First-principles data

With HSE06@PBE, we obtain for the (11-20) surface of trigonal LaLuO3 (#156) (3.7 Å slab) a computed band gap of 4.38 eV. Experiment gives LaLuO3 (Pnma) an optical gap of 5.6 eV (at an unstated temperature, on a single crystal).